Calculated properties

| Formula | System | measured | Functional | Result |
|---|---|---|---|---|
| rock-salt ScAs | -2% (001) biaxial strain | - | PET-OMat-S (machine-learned potential) | lowest zone-center optical phonon frequency (negative if imaginary) 208.7 cm⁻¹ |
| tetragonal chalcocite (Cu₂S) | [110] axis strained uniaxially by +1% | unstrained Cu2S (P43212): volume 15.02 Å³/atom (diffraction) | r2SCAN meta-GGA | cell volume per atom 14.6 Å3/atom |